DFT results

Sr2FeNbO6 (space group P4/mmm) by MACE-MPA-0 (machine-learned potential) → volume 13 Å³/atom
ordered Hf0.2Zr0.2Ti0.6N (space group Imm2, No. 44) by DFT (PBE) → volume 11 Å³/atom
beta-HgCu2I4, -2.4% biaxial strain in the (100) plane by DFT-LDA → volume 29 Å³/atom; vs measured: unstrained HgCu2I4 (I-42m): volume 32.45 Å³/atom (diffraction)
tetragonal perovskite RuSrO3 (space group I4/mcm, No. 140), -1.5% biaxial strain in the (001) plane by DFT (PBEsol) → volume 12 Å³/atom; vs measured: unstrained RuSrO3 (Pnma): volume 12.08 Å³/atom (diffraction)
ordered Mg0.75Zn0.25O (space group Cmmm, No. 65), -1.2% biaxial strain in the (001) plane by DFT (PBEsol) → volume 9 Å³/atom
Al2NP (space group R3m), -1.2% biaxial strain in the (0001) plane by PET-OMat-S+D3(BJ) (machine-learned potential) → volume 15 Å³/atom
B20 NiSi, +3.6% uniaxial strain along [111] by MACE-MPA-0 (machine-learned potential) → volume 11 Å³/atom; vs measured: unstrained NiSi (Pnma): volume 12.09 Å³/atom (diffraction)
ZrTiN2O (space group Cc), -1% biaxial strain in the (001) plane by DFT (PBE) → volume 12 Å³/atom
NbScS4 (space group P2/m, No. 10), +1.5% biaxial strain in the (100) plane by PBE+D3(BJ) → volume 20 Å³/atom
Fe3Co2Ni (space group Cmmm), +1.5% biaxial strain in the (010) plane by EAM (force field) (remark: doubtful: it relaxed to a cell whose proportions differ from the given one's by over 8%) → volume 12 Å³/atom
ZnSbBiS (space group P4/nmm), at 3 GPa by DFT (PBEsol) → volume 22 Å³/atom
SnLi2Pb (space group Fm-3m, No. 225) by MACE-MPA-0 (machine-learned potential) → volume 22 Å³/atom